Computed values

Q: What does r²SCAN+SOC give for tetragonal Zr2CuAs4 (space group P-4m2) (+0.75% biaxial strain parallel to (001))?
A: The mean atomic volume is 18.6 Å³/atom.

Q: What does r2SCAN give for chalcopyrite BeGeAs2?
A: The C33 is 136.9 GPa, the C44 is 70.19 GPa, the ν (Hill average) is 0.199, the longitudinal wave velocity of the polycrystalline aggregate is 5.647 km s⁻¹, the transverse wave speed c_T in a polycrystalline solid is 3.460 km s⁻¹ and the Debye characteristic temperature from elastic data is 420.2 K.

Task: estimate the PBEsol result for orthorhombic Nb5In3 (space group Cmmm).
Answer: density of states within about 0.2 eV of the Fermi energy 0.641 states/eV per atom, Voigt–Reuss–Hill shear modulus 58.52 GPa, Hill-averaged Young's modulus 155.6 GPa, ν (Hill average) 0.329, longitudinal wave velocity of the polycrystalline aggregate 5.045 km s⁻¹ and transverse wave speed c_T in a polycrystalline solid 2.546 km s⁻¹

Q: What does HSE06 give for cubic MgTiF6 (space group Fm-3m)?
A: The calculated band gap E_g is 6.84 eV.

Task: estimate the r2SCAN result for cubic Li3NbS4 (space group P-43m) (remark: doubtful: two programs disagree under PBEsol).
Answer: average κ_L at 300 K 2.343 W/(m K) and isotropic average of the lattice thermal conductivity tensor at 300 K in the absence of isotopic disorder 2.348 W/(m K)

Task: estimate the r²SCAN0 result for trigonal Mg2Zn2S3Te (space group P3m1).
Answer: calculated band gap E_g 2.09 eV

Task: estimate the HSE06 result for hexagonal MgTi (space group P-6m2).
Answer: density of states within about 0.2 eV of the Fermi energy 0.449 states/eV per atom

Task: estimate the LDA (VWN) result for hexagonal CuIn (space group P63/mmc).
Answer: density of states within about 0.2 eV of the Fermi energy 0.449 states/eV per atom and Fermi velocity averaged over the Fermi surface 9.974 10⁵ m/s

Q: What does GFN1-xTB (tight binding) give for tetragonal Al4P3As (space group P-4m2) (uniaxially strained by +0.8% along [100])?
A: The mean atomic volume is 21.5 Å³/atom.

Q: What does PBEsol give for tetragonal SnC (space group P42/mnm) (remark: without LO-TO splitting)?
A: The highest-frequency Γ mode without LO–TO splitting is 685 cm^-1.

Task: estimate the r2SCAN result for orthorhombic CdBe4S2Se3 (space group Imm2) (remark: doubtful).
Answer: hole conductivity effective mass (directional harmonic mean) 0.582 m₀

Q: What does PBEsol give for hexagonal NaIF2 (space group P63/mmc) (remark: doubtful: the cell is unstable against strain in DFT)?
A: The C11 is 36.27 GPa, the C12 is 13.27 GPa, the C13 is 15.53 GPa, the C33 is 51.89 GPa and the C44 is -27.27 GPa.

Task: estimate the WC result for cubic LuCu4Au (space group F-43m).
Answer: density of states within about 0.2 eV of the Fermi energy 0.551 states/eV per atom

Q: What does r2SCAN give for tetragonal Zn4SnSiO8 (space group I-4) (remark: doubtful: the cell and its end members may not have kept one structure)?
A: The formation energy referenced to the I-42d phases of Zn2SiO4 and Zn2SnO4 is 33.27 meV per atom.

Q: What does HSE06 give for Ga5P3As2 (space group I-4m2) (on the lattice of In5P3As2)?
A: The calculated band gap E_g is 0.21 eV.
When unstrained GaAs0.4P0.6 (alloy, F-43m) is measured, the band gap is 2.1 eV (300 K).

Task: estimate the r²SCAN+D3(BJ)-ATM result for Mg2Cd2STe3 (space group Cm).
Answer: electron band mass 0.18 m₀

Q: What does HSE06 give for orthorhombic Cs2SnP2 (space group Ibam)?
A: The incompressibility is 18 GPa.

Task: estimate the PBEsol result for orthorhombic Ca3MgO4 (space group Cmmm) (uniaxially strained by -0.8% along [001]) (remark: without LO-TO splitting).
Answer: highest-frequency Γ mode without LO–TO splitting 524 cm^-1

Q: What does r2SCAN give for alpha-CdSO4 (remark: without LO-TO splitting)?
A: The highest-frequency Γ mode without LO–TO splitting is 1110 cm^-1.

Task: estimate the HSE06 result for trigonal W2CrSe4Te2 (space group P3m1) (uniaxially strained by -1.2% along [0001]) (remark: not the ground state; doubtful).
Answer: calculated smallest direct gap 1.190 eV

Task: estimate the HSE06 result for Ta3W2Mo (space group P4/mmm) (remark: doubtful: it includes the strain energy of another functional's geometry).
Answer: E_f -0.14 eV per atom

Q: What does CHGNet 0.3.0 (machine-learned potential) give for rhombohedral Ni4Au (space group R-3m) (4 GPa) (remark: without LO-TO splitting)?
A: The highest-frequency Γ mode without LO–TO splitting is 284 cm^-1.

Task: estimate the r²SCAN+rVV10 result for TiSTe (space group P-3m1) (-1.5% biaxial strain in the (0001) plane) (remark: without LO-TO splitting).
Answer: highest-frequency Γ mode without LO–TO splitting 375 cm^-1

Task: estimate the optB88-vdW+SOC result for NbWSe2Te2 (space group P3m1).
Answer: density of states within about 0.2 eV of the Fermi energy 0.571 states/eV per atom

Q: What does HSE06 give for monoclinic Li2Ga2Se3Te (space group C2) (+1% biaxial strain parallel to (010))?
A: The calculated band gap E_g is 2.92 eV.

Q: What does mBEEF give for orthorhombic WTi2Si6 (space group C222) (constrained to the WMo2Si6 lattice)?
A: The density of states within about 0.2 eV of the Fermi energy is 0.270 states/eV per atom.

Q: What does HSE06+D3(BJ) give for trigonal SnTi2Te6 (space group P-31m)?
A: The calculated band gap E_g is 0.00 eV.

Q: What does PBEsol give for orthorhombic YSc4InN6 (space group Pmmm)?
A: The incompressibility is 197 GPa.

Q: What does rVV10 give for Nb3TeSe8 (space group C2/m) (remark: doubtful: the cell and its end members may not have kept one structure)?
A: The formation energy referenced to the C2/m phases of TeSe2 and NbSe2 is 72.81 meV per atom.

Q: What does r2SCAN give for rhombohedral SrBi2ZrO6 (space group R3) (4 GPa)?
A: The unit-cell parameter a is 5.982 Å, the c is 14.59 Å, the ρ_calc is 7.636 g/cm³ and the average nearest-neighbour interatomic distance is 2.175 Å.

Q: What does HISS give for GeO2 (space group Pna21) (remark: without LO-TO splitting)?
A: The highest-frequency Γ mode without LO–TO splitting is 1029 cm^-1.
Experiment gives GeO2 (rutile-type, P42/mnm) a highest zone-centre phonon of 873 cm⁻¹ (300 K, micro-Raman spectroscopy).

Q: What does PBEsol give for orthorhombic SiGe (space group Amm2)?
A: The mean atomic volume is 21.3 Å³/atom.